Computed values

compound	space group	system	method	remark	highest zone-center phonon [cm⁻¹]	expt.
ordered Zr0.5Ti0.5N	#123	+0.5% axial strain in the [001] direction	DFT-PBE	without LO-TO splitting	551	-
MoO9TeW	#10	-	PET-OMat-S (machine-learned potential)	without LO-TO splitting	908	-
CN3Ti4	#221	under 10 GPa	DFT-PBEsol	without LO-TO splitting	654	-
ordered Cd0.25Zn0.75Se0.25Te0.75	#156	-	Stillinger-Weber (force field)	without LO-TO splitting	299	-
C7HfTa4W2	#160	-	PET-OMat-S (machine-learned potential)	without LO-TO splitting	676	-
rhombohedral Sb	R-3m	-	DFT-PBEsol	without LO-TO splitting	137	highest zone-centre phonon = 150.8 cm⁻¹ (single crystal, 290 K, femtosecond pump-probe reflectivity)
ordered MoSe1.5Te0.5	#156	biaxially strained by -2.4% in the (0001) plane	PBE+D3(BJ)	without LO-TO splitting	349	-
Ga4Te2SeS	P3m1	+1.2% biaxial strain in the (0001) plane	PBE+D3(BJ)	without LO-TO splitting	290	-
AlIn2N4Y	#10	-	PET-OMAD-S (machine-learned potential)	without LO-TO splitting	627	-
ordered Si0.5Ge0.25Sn0.25	#156	-1.5% axial strain in the [1-100] direction	GFN1-xTB (tight binding)	without LO-TO splitting	445	-
Ba2O6PbRu	#12	-	MACE-MPA-0 (machine-learned potential)	without LO-TO splitting	509	-
ordered Hf0.5Zr0.5C	#166	biaxially strained by +2% in the (0001) plane	PET-MAD-S 1.6 (machine-learned potential)	without LO-TO splitting	645	-
ordered Hf0.5Ti0.5B2	#191	+3.6% [0001] uniaxial strain, lateral dimensions fixed	DFT-PBEsol	without LO-TO splitting	865	-
Cu2GaO4Sc	#164	biaxially strained by +3% in the (0001) plane, cell otherwise fixed	MACE-MPA-0 (machine-learned potential)	without LO-TO splitting	645	-
B2Al2P3As	Amm2	-	PET-OMAD-S+D3(BJ) (machine-learned potential)	without LO-TO splitting	662	-
LiS	P63/mmc	-	DFT-PBEsol	without LO-TO splitting	454	-
Al2LaO6Y	#155	biaxially strained by -2.4% in the (0001) plane	DFT-PBEsol	without LO-TO splitting	804	-
BiLiO6Ti2	#25	-	DFT-PBE	without LO-TO splitting	790	-
BiF4In	#65	-	DFT-PBEsol	without LO-TO splitting	406	-
Li2ThN2	P-3	at 6 GPa	DFT-r2SCAN	without LO-TO splitting	602	-
cubic CV	-	biaxially strained by -1% in the (001) plane	DFT-PBEsol	without LO-TO splitting	606	-
omega-phase Ti	-	under 8 GPa	DFT-r2SCAN	without LO-TO splitting	249	-
Al2As5Ga4Sb	#6	-	GFN1-xTB (tight binding)	without LO-TO splitting	352	-
PbSe	-	free-standing 2D crystal	DFT-PBE	without LO-TO splitting	166	-
Ga2PSb	R-3m	on the lattice of In2PSb	DFT (LDA)	without LO-TO splitting	132	-
AlGaN6Sc4	#12	biaxially strained by +2.4% in the (001) plane, cell otherwise fixed	DFT-PBEsol	without LO-TO splitting	623	-
Ga6AlP2As5	Cm	-	SevenNet-l3i5 (machine-learned potential)	without LO-TO splitting	404	-
CdK2Se4Si	#82	+1.5% axial strain in the [110] direction	PET-OMAD-S (machine-learned potential)	without LO-TO splitting	408	-
cubic ClCsO4	#216	-1% axial strain in the [110] direction	DFT-PBE	without LO-TO splitting	1014	-
ordered Zn0.25Cd0.75Te	#215	-	bond-order (force field)	without LO-TO splitting	220	-
2H-CuInO2	P63/mmc	+1% uniaxial strain along [0001]	DFT-PBEsol	without LO-TO splitting	696	unstrained CuInO2 (3-layer polytype, R-3m): highest zone-centre phonon = 678 cm⁻¹ (powder, Raman)
alpha-CW	-	-	MACE-MPA-0 (machine-learned potential)	without LO-TO splitting	614	-